DFT results

We ran a learned potential, harmonic, on a structure that the potential relaxed and DFT didn't on orthorhombic Ir2 Ni1 [Cmcm, No. 63] (element: Ni) and found that its frequency of the softest zone-centre optic mode with a machine-learning interatomic potential (negative when imaginary) is 107 cm^-1, its highest zone-centre mode wavenumber from an ML force field neglecting LO/TO splitting is 238 cm^-1, its lowest vibrational wavenumber among modes that double the unit cell (machine-learned force field, negative when imaginary) is 66 cm^-1, its frequency of the most unstable phonon mode with a machine-learned interatomic potential (negative, or 0 if all modes are stable) is 0 cm^-1, its upper limit of the phonon spectrum predicted by an ML potential is 251 cm^-1 and its average phonon frequency from a machine-learning interatomic potential is 167 cm^-1.
When triclinic C2 N2 S3 Zr1 [P-1, No. 2] is calculated with a learned potential, harmonic, on a structure that the potential relaxed and DFT didn't, the frequency of the softest zone-centre optic mode with a machine-learning interatomic potential (negative when imaginary) is 52 cm^-1, the highest zone-centre mode wavenumber from an ML force field neglecting LO/TO splitting is 2125 cm^-1, the lowest vibrational wavenumber among modes that double the unit cell (machine-learned force field, negative when imaginary) is 22 cm^-1, the frequency of the most unstable phonon mode with a machine-learned interatomic potential (negative, or 0 if all modes are stable) is 0 cm^-1, the upper limit of the phonon spectrum predicted by an ML potential is 2165 cm^-1 and the average phonon frequency from a machine-learning interatomic potential is 442 cm^-1.
We ran a learned potential, harmonic, on a structure that the potential relaxed and DFT didn't on trigonal Ag2 Ba1 Rb4 Sr1 [P3m1, No. 156] and found that its frequency of the softest zone-centre optic mode with a machine-learning interatomic potential (negative when imaginary) is 9 cm^-1, its highest zone-centre mode wavenumber from an ML force field neglecting LO/TO splitting is 144 cm^-1, its lowest vibrational wavenumber among modes that double the unit cell (machine-learned force field, negative when imaginary) is 4 cm^-1, its frequency of the most unstable phonon mode with a machine-learned interatomic potential (negative, or 0 if all modes are stable) is 0 cm^-1, its upper limit of the phonon spectrum predicted by an ML potential is 153 cm^-1 and its average phonon frequency from a machine-learning interatomic potential is 60 cm^-1.
When tetragonal Ru1 Sb1 Tc1 Ti1 [P4/nmm, No. 129] (element: Sb) is calculated with a learned potential, harmonic, on a structure that the potential relaxed and DFT didn't, the frequency of the softest zone-centre optic mode with a machine-learning interatomic potential (negative when imaginary) is 131 cm^-1, the highest zone-centre mode wavenumber from an ML force field neglecting LO/TO splitting is 307 cm^-1, the lowest vibrational wavenumber among modes that double the unit cell (machine-learned force field, negative when imaginary) is 89 cm^-1, the frequency of the most unstable phonon mode with a machine-learned interatomic potential (negative, or 0 if all modes are stable) is 0 cm^-1, the upper limit of the phonon spectrum predicted by an ML potential is 326 cm^-1 and the average phonon frequency from a machine-learning interatomic potential is 201 cm^-1.
When tetragonal Ag2 Ga1 I1 Te2 [I-4m2, No. 119] (element: Ag) is calculated with a learned potential, harmonic, on a structure that the potential relaxed and DFT didn't, the frequency of the softest zone-centre optic mode with a machine-learning interatomic potential (negative when imaginary) is 23 cm^-1, the highest zone-centre mode wavenumber from an ML force field neglecting LO/TO splitting is 234 cm^-1, the lowest vibrational wavenumber among modes that double the unit cell (machine-learned force field, negative when imaginary) is 14 cm^-1, the frequency of the most unstable phonon mode with a machine-learned interatomic potential (negative, or 0 if all modes are stable) is 0 cm^-1, the upper limit of the phonon spectrum predicted by an ML potential is 239 cm^-1 and the average phonon frequency from a machine-learning interatomic potential is 105 cm^-1.
We ran a learned potential, harmonic, on a structure that the potential relaxed and DFT didn't on rhombohedral sodium magnesium fluoride [R3c, No. 161] and found that its frequency of the softest zone-centre optic mode with a machine-learning interatomic potential (negative when imaginary) is 95 cm^-1, its highest zone-centre mode wavenumber from an ML force field neglecting LO/TO splitting is 517 cm^-1, its lowest vibrational wavenumber among modes that double the unit cell (machine-learned force field, negative when imaginary) is 89 cm^-1, its frequency of the most unstable phonon mode with a machine-learned interatomic potential (negative, or 0 if all modes are stable) is 0 cm^-1, its upper limit of the phonon spectrum predicted by an ML potential is 603 cm^-1 and its average phonon frequency from a machine-learning interatomic potential is 285 cm^-1.
We ran PET-MAD, harmonic (on a structure that the potential relaxed and DFT didn't) on tetragonal In2 Sc1 Sn4 Th1 [I4/mmm, No. 139] (element: Sc) and found that its frequency of the softest zone-centre optic mode with a machine-learning interatomic potential (negative when imaginary) is -18 cm^-1, its highest zone-centre mode wavenumber from an ML force field neglecting LO/TO splitting is 155 cm^-1, its lowest vibrational wavenumber among modes that double the unit cell (machine-learned force field, negative when imaginary) is -39 cm^-1, its frequency of the most unstable phonon mode with a machine-learned interatomic potential (negative, or 0 if all modes are stable) is -39 cm^-1 and its upper limit of the phonon spectrum predicted by an ML potential is 155 cm^-1.
We ran PET-MAD, harmonic (on a structure that the potential relaxed and DFT didn't) on Li2AuN3 [R-3m] and found that its frequency of the softest zone-centre optic mode with a machine-learning interatomic potential (negative when imaginary) is 19 cm^-1, its highest zone-centre mode wavenumber from an ML force field neglecting LO/TO splitting is 1986 cm^-1, its lowest vibrational wavenumber among modes that double the unit cell (machine-learned force field, negative when imaginary) is 11 cm^-1, its frequency of the most unstable phonon mode with a machine-learned interatomic potential (negative, or 0 if all modes are stable) is 0 cm^-1, its upper limit of the phonon spectrum predicted by an ML potential is 1986 cm^-1 and its average phonon frequency from a machine-learning interatomic potential is 401 cm^-1.
When TcSb [P63/mmc] (element: Sb) is calculated with PET-MAD, harmonic (on a structure that the potential relaxed and DFT didn't), the frequency of the softest zone-centre optic mode with a machine-learning interatomic potential (negative when imaginary) is 91 cm^-1, the highest zone-centre mode wavenumber from an ML force field neglecting LO/TO splitting is 209 cm^-1, the lowest vibrational wavenumber among modes that double the unit cell (machine-learned force field, negative when imaginary) is -31 cm^-1, the frequency of the most unstable phonon mode with a machine-learned interatomic potential (negative, or 0 if all modes are stable) is -31 cm^-1 and the upper limit of the phonon spectrum predicted by an ML potential is 231 cm^-1.
We ran PET-MAD, harmonic (on a structure that the potential relaxed and DFT didn't) on cubic Au1 Bi1 Na1 [F-43m, No. 216] and found that its frequency of the softest zone-centre optic mode with a machine-learning interatomic potential (negative when imaginary) is 79 cm^-1, its highest zone-centre mode wavenumber from an ML force field neglecting LO/TO splitting is 176 cm^-1, its lowest vibrational wavenumber among modes that double the unit cell (machine-learned force field, negative when imaginary) is 35 cm^-1, its frequency of the most unstable phonon mode with a machine-learned interatomic potential (negative, or 0 if all modes are stable) is 0 cm^-1, its upper limit of the phonon spectrum predicted by an ML potential is 188 cm^-1 and its average phonon frequency from a machine-learning interatomic potential is 100 cm^-1.
We ran PET-MAD, harmonic (on a structure that the potential relaxed and DFT didn't) on rhombohedral Be1 Cl3 K1 [R3m, No. 160] and found that its frequency of the softest zone-centre optic mode with a machine-learning interatomic potential (negative when imaginary) is 26 cm^-1, its highest zone-centre mode wavenumber from an ML force field neglecting LO/TO splitting is 715 cm^-1, its lowest vibrational wavenumber among modes that double the unit cell (machine-learned force field, negative when imaginary) is -54 cm^-1, its frequency of the most unstable phonon mode with a machine-learned interatomic potential (negative, or 0 if all modes are stable) is -54 cm^-1 and its upper limit of the phonon spectrum predicted by an ML potential is 762 cm^-1.
We ran a learned potential, harmonic, on a structure that the potential relaxed and DFT didn't on orthorhombic H4 Mo1 O5 [Pmn21, No. 31] and found that its frequency of the softest zone-centre optic mode with a machine-learning interatomic potential (negative when imaginary) is -128 cm^-1, its highest zone-centre mode wavenumber from an ML force field neglecting LO/TO splitting is 3665 cm^-1, its lowest vibrational wavenumber among modes that double the unit cell (machine-learned force field, negative when imaginary) is -115 cm^-1, its frequency of the most unstable phonon mode with a machine-learned interatomic potential (negative, or 0 if all modes are stable) is -128 cm^-1 and its upper limit of the phonon spectrum predicted by an ML potential is 3665 cm^-1.
When tetragonal nickel hydride [P42/mmc, No. 131] (element: H) is calculated with PET-OMat, harmonic (on a structure that the potential relaxed and DFT didn't), the frequency of the softest zone-centre optic mode with a machine-learning interatomic potential (negative when imaginary) is 102 cm^-1, the highest zone-centre mode wavenumber from an ML force field neglecting LO/TO splitting is 1527 cm^-1, the lowest vibrational wavenumber among modes that double the unit cell (machine-learned force field, negative when imaginary) is 58 cm^-1, the frequency of the most unstable phonon mode with a machine-learned interatomic potential (negative, or 0 if all modes are stable) is 0 cm^-1, the upper limit of the phonon spectrum predicted by an ML potential is 1527 cm^-1 and the average phonon frequency from a machine-learning interatomic potential is 669 cm^-1.
We ran a learned potential, harmonic, on a structure that the potential relaxed and DFT didn't on orthorhombic Cs1 P2 Se6 Tl1 [Imm2, No. 44] (element: Tl) and found that its frequency of the softest zone-centre optic mode with a machine-learning interatomic potential (negative when imaginary) is 21 cm^-1, its highest zone-centre mode wavenumber from an ML force field neglecting LO/TO splitting is 507 cm^-1, its lowest vibrational wavenumber among modes that double the unit cell (machine-learned force field, negative when imaginary) is -8 cm^-1 and its upper limit of the phonon spectrum predicted by an ML potential is 518 cm^-1.
When Pd2CuGa [I4/mmm] is calculated with a learned potential, harmonic, on a structure that the potential relaxed and DFT didn't, the frequency of the softest zone-centre optic mode with a machine-learning interatomic potential (negative when imaginary) is 124 cm^-1, the highest zone-centre mode wavenumber from an ML force field neglecting LO/TO splitting is 227 cm^-1, the lowest vibrational wavenumber among modes that double the unit cell (machine-learned force field, negative when imaginary) is 18 cm^-1, the frequency of the most unstable phonon mode with a machine-learned interatomic potential (negative, or 0 if all modes are stable) is 0 cm^-1, the upper limit of the phonon spectrum predicted by an ML potential is 246 cm^-1 and the average phonon frequency from a machine-learning interatomic potential is 154 cm^-1.
We ran PET-OMat, harmonic (on a structure that the potential relaxed and DFT didn't) on TaH [Cccm] (element: H) and found that its frequency of the softest zone-centre optic mode with a machine-learning interatomic potential (negative when imaginary) is 61 cm^-1, its highest zone-centre mode wavenumber from an ML force field neglecting LO/TO splitting is 1457 cm^-1, its lowest vibrational wavenumber among modes that double the unit cell (machine-learned force field, negative when imaginary) is 32 cm^-1, its frequency of the most unstable phonon mode with a machine-learned interatomic potential (negative, or 0 if all modes are stable) is 0 cm^-1, its upper limit of the phonon spectrum predicted by an ML potential is 1472 cm^-1 and its average phonon frequency from a machine-learning interatomic potential is 729 cm^-1.
We ran a learned potential, harmonic, on a structure that the potential relaxed and DFT didn't on cubic niobium trihydride [Pm-3n, No. 223] and found that its frequency of the softest zone-centre optic mode with a machine-learning interatomic potential (negative when imaginary) is 193 cm^-1, its highest zone-centre mode wavenumber from an ML force field neglecting LO/TO splitting is 1378 cm^-1, its lowest vibrational wavenumber among modes that double the unit cell (machine-learned force field, negative when imaginary) is -143 cm^-1, its frequency of the most unstable phonon mode with a machine-learned interatomic potential (negative, or 0 if all modes are stable) is -143 cm^-1 and its upper limit of the phonon spectrum predicted by an ML potential is 1378 cm^-1.
We ran a learned potential, harmonic, on a structure that the potential relaxed and DFT didn't on monoclinic B1 C1 Y1 [C2/m, No. 12] and found that its frequency of the softest zone-centre optic mode with a machine-learning interatomic potential (negative when imaginary) is 130 cm^-1, its highest zone-centre mode wavenumber from an ML force field neglecting LO/TO splitting is 1441 cm^-1, its lowest vibrational wavenumber among modes that double the unit cell (machine-learned force field, negative when imaginary) is 34 cm^-1, its frequency of the most unstable phonon mode with a machine-learned interatomic potential (negative, or 0 if all modes are stable) is 0 cm^-1, its upper limit of the phonon spectrum predicted by an ML potential is 1441 cm^-1 and its average phonon frequency from a machine-learning interatomic potential is 450 cm^-1.
When orthorhombic strontium pyroniobate [Ima2, No. 46] is calculated with a learned potential, harmonic, on a structure that the potential relaxed and DFT didn't, the frequency of the softest zone-centre optic mode with a machine-learning interatomic potential (negative when imaginary) is 55 cm^-1, the highest zone-centre mode wavenumber from an ML force field neglecting LO/TO splitting is 889 cm^-1, the lowest vibrational wavenumber among modes that double the unit cell (machine-learned force field, negative when imaginary) is 52 cm^-1, the frequency of the most unstable phonon mode with a machine-learned interatomic potential (negative, or 0 if all modes are stable) is 0 cm^-1, the upper limit of the phonon spectrum predicted by an ML potential is 918 cm^-1 and the average phonon frequency from a machine-learning interatomic potential is 337 cm^-1. Experimentally, Sr2Nb2O7 (Cmc21) has a highest zone-centre phonon of 864.9 cm⁻¹ (300 K, Raman scattering).
We ran a learned potential, harmonic, on a structure that the potential relaxed and DFT didn't on tetragonal H8 Re1 Zr1 [I-4, No. 82] (element: H) and found that its frequency of the softest zone-centre optic mode with a machine-learning interatomic potential (negative when imaginary) is -161 cm^-1, its highest zone-centre mode wavenumber from an ML force field neglecting LO/TO splitting is 1903 cm^-1, its lowest vibrational wavenumber among modes that double the unit cell (machine-learned force field, negative when imaginary) is -238 cm^-1, its frequency of the most unstable phonon mode with a machine-learned interatomic potential (negative, or 0 if all modes are stable) is -238 cm^-1 and its upper limit of the phonon spectrum predicted by an ML potential is 1904 cm^-1.
When orthorhombic Ru1 Se1 Sn1 [Pmn21, No. 31] (element: Sn) is calculated with a learned potential, harmonic, on a structure that the potential relaxed and DFT didn't, the frequency of the softest zone-centre optic mode with a machine-learning interatomic potential (negative when imaginary) is 82 cm^-1, the highest zone-centre mode wavenumber from an ML force field neglecting LO/TO splitting is 287 cm^-1, the lowest vibrational wavenumber among modes that double the unit cell (machine-learned force field, negative when imaginary) is 59 cm^-1, the frequency of the most unstable phonon mode with a machine-learned interatomic potential (negative, or 0 if all modes are stable) is 0 cm^-1, the upper limit of the phonon spectrum predicted by an ML potential is 304 cm^-1 and the average phonon frequency from a machine-learning interatomic potential is 182 cm^-1.
When orthorhombic Bi1 O6 V1 Zn2 [Cmcm, No. 63] is calculated with a learned potential, harmonic, on a structure that the potential relaxed and DFT didn't, the frequency of the softest zone-centre optic mode with a machine-learning interatomic potential (negative when imaginary) is -38 cm^-1, the highest zone-centre mode wavenumber from an ML force field neglecting LO/TO splitting is 945 cm^-1, the lowest vibrational wavenumber among modes that double the unit cell (machine-learned force field, negative when imaginary) is -47 cm^-1, the frequency of the most unstable phonon mode with a machine-learned interatomic potential (negative, or 0 if all modes are stable) is -47 cm^-1 and the upper limit of the phonon spectrum predicted by an ML potential is 991 cm^-1.
We ran a learned potential, harmonic, on a structure that the potential relaxed and DFT didn't on YHgBi [P4/nmm] and found that its frequency of the softest zone-centre optic mode with a machine-learning interatomic potential (negative when imaginary) is 32 cm^-1, its highest zone-centre mode wavenumber from an ML force field neglecting LO/TO splitting is 155 cm^-1, its lowest vibrational wavenumber among modes that double the unit cell (machine-learned force field, negative when imaginary) is 11 cm^-1, its frequency of the most unstable phonon mode with a machine-learned interatomic potential (negative, or 0 if all modes are stable) is 0 cm^-1, its upper limit of the phonon spectrum predicted by an ML potential is 162 cm^-1 and its average phonon frequency from a machine-learning interatomic potential is 81 cm^-1.
When AgAuS [Cmme] is calculated with a learned potential, harmonic, on a structure that the potential relaxed and DFT didn't, the frequency of the softest zone-centre optic mode with a machine-learning interatomic potential (negative when imaginary) is 24 cm^-1, the highest zone-centre mode wavenumber from an ML force field neglecting LO/TO splitting is 345 cm^-1, the lowest vibrational wavenumber among modes that double the unit cell (machine-learned force field, negative when imaginary) is -14 cm^-1, the frequency of the most unstable phonon mode with a machine-learned interatomic potential (negative, or 0 if all modes are stable) is -14 cm^-1 and the upper limit of the phonon spectrum predicted by an ML potential is 355 cm^-1.
We ran a learned potential, harmonic, on a structure that the potential relaxed and DFT didn't on hexagonal titanium mononitride [P63/mmc, No. 194] and found that its frequency of the softest zone-centre optic mode with a machine-learning interatomic potential (negative when imaginary) is 119 cm^-1, its highest zone-centre mode wavenumber from an ML force field neglecting LO/TO splitting is 596 cm^-1, its lowest vibrational wavenumber among modes that double the unit cell (machine-learned force field, negative when imaginary) is 67 cm^-1, its frequency of the most unstable phonon mode with a machine-learned interatomic potential (negative, or 0 if all modes are stable) is 0 cm^-1, its upper limit of the phonon spectrum predicted by an ML potential is 617 cm^-1 and its average phonon frequency from a machine-learning interatomic potential is 408 cm^-1.
When hexagonal Ir3 Ni1 Y1 Zn1 [P-6m2, No. 187] (element: Y) is calculated with a learned potential, harmonic, on a structure that the potential relaxed and DFT didn't, the frequency of the softest zone-centre optic mode with a machine-learning interatomic potential (negative when imaginary) is 45 cm^-1, the highest zone-centre mode wavenumber from an ML force field neglecting LO/TO splitting is 310 cm^-1, the lowest vibrational wavenumber among modes that double the unit cell (machine-learned force field, negative when imaginary) is -26 cm^-1, the frequency of the most unstable phonon mode with a machine-learned interatomic potential (negative, or 0 if all modes are stable) is -26 cm^-1 and the upper limit of the phonon spectrum predicted by an ML potential is 320 cm^-1.
When hexagonal platinum monogermanide [P63/mmc, No. 194] is calculated with PET-OMAD, harmonic, on a structure that the potential relaxed and DFT didn't, the frequency of the softest zone-centre optic mode with a machine-learning interatomic potential (negative when imaginary) is 55 cm^-1, the highest zone-centre mode wavenumber from an ML force field neglecting LO/TO splitting is 203 cm^-1, the lowest vibrational wavenumber among modes that double the unit cell (machine-learned force field, negative when imaginary) is -43 cm^-1, the frequency of the most unstable phonon mode with a machine-learned interatomic potential (negative, or 0 if all modes are stable) is -43 cm^-1 and the upper limit of the phonon spectrum predicted by an ML potential is 230 cm^-1.
When tetragonal Ba1 Bi1 H1 Na2 [P4/mmm, No. 123] (element: Ba) is calculated with PET-MAD, harmonic (on a structure that the potential relaxed and DFT didn't), the frequency of the softest zone-centre optic mode with a machine-learning interatomic potential (negative when imaginary) is 40 cm^-1, the highest zone-centre mode wavenumber from an ML force field neglecting LO/TO splitting is 844 cm^-1, the lowest vibrational wavenumber among modes that double the unit cell (machine-learned force field, negative when imaginary) is -55 cm^-1, the frequency of the most unstable phonon mode with a machine-learned interatomic potential (negative, or 0 if all modes are stable) is -55 cm^-1 and the upper limit of the phonon spectrum predicted by an ML potential is 991 cm^-1.
We ran a learned potential, harmonic, on a structure that the potential relaxed and DFT didn't on hexagonal H6 La1 Rh4 [P-6m2, No. 187] and found that its frequency of the softest zone-centre optic mode with a machine-learning interatomic potential (negative when imaginary) is -594 cm^-1, its highest zone-centre mode wavenumber from an ML force field neglecting LO/TO splitting is 1303 cm^-1, its lowest vibrational wavenumber among modes that double the unit cell (machine-learned force field, negative when imaginary) is -763 cm^-1, its frequency of the most unstable phonon mode with a machine-learned interatomic potential (negative, or 0 if all modes are stable) is -763 cm^-1 and its upper limit of the phonon spectrum predicted by an ML potential is 1303 cm^-1.
When cubic Ru1 Y1 [Pm-3m, No. 221] is calculated with a learned potential, harmonic, on a structure that the potential relaxed and DFT didn't, the frequency of the softest zone-centre optic mode with a machine-learning interatomic potential (negative when imaginary) is 170 cm^-1, the highest zone-centre mode wavenumber from an ML force field neglecting LO/TO splitting is 170 cm^-1, the lowest vibrational wavenumber among modes that double the unit cell (machine-learned force field, negative when imaginary) is 103 cm^-1, the frequency of the most unstable phonon mode with a machine-learned interatomic potential (negative, or 0 if all modes are stable) is 0 cm^-1, the upper limit of the phonon spectrum predicted by an ML potential is 222 cm^-1 and the average phonon frequency from a machine-learning interatomic potential is 139 cm^-1.
When rhombohedral F2 H1 Li3 Pd1 [R3m, No. 160] is calculated with a learned potential, harmonic, on a structure that the potential relaxed and DFT didn't, the frequency of the softest zone-centre optic mode with a machine-learning interatomic potential (negative when imaginary) is 66 cm^-1, the highest zone-centre mode wavenumber from an ML force field neglecting LO/TO splitting is 1064 cm^-1, the lowest vibrational wavenumber among modes that double the unit cell (machine-learned force field, negative when imaginary) is 34 cm^-1, the frequency of the most unstable phonon mode with a machine-learned interatomic potential (negative, or 0 if all modes are stable) is 0 cm^-1, the upper limit of the phonon spectrum predicted by an ML potential is 1198 cm^-1 and the average phonon frequency from a machine-learning interatomic potential is 377 cm^-1.
When tetragonal Ca1 Cu4 Sn2 [I4/mcm, No. 140] (element: Ca) is calculated with a learned potential, harmonic, on a structure that the potential relaxed and DFT didn't, the frequency of the softest zone-centre optic mode with a machine-learning interatomic potential (negative when imaginary) is 68 cm^-1, the highest zone-centre mode wavenumber from an ML force field neglecting LO/TO splitting is 227 cm^-1, the lowest vibrational wavenumber among modes that double the unit cell (machine-learned force field, negative when imaginary) is 41 cm^-1, the frequency of the most unstable phonon mode with a machine-learned interatomic potential (negative, or 0 if all modes are stable) is 0 cm^-1, the upper limit of the phonon spectrum predicted by an ML potential is 237 cm^-1 and the average phonon frequency from a machine-learning interatomic potential is 137 cm^-1.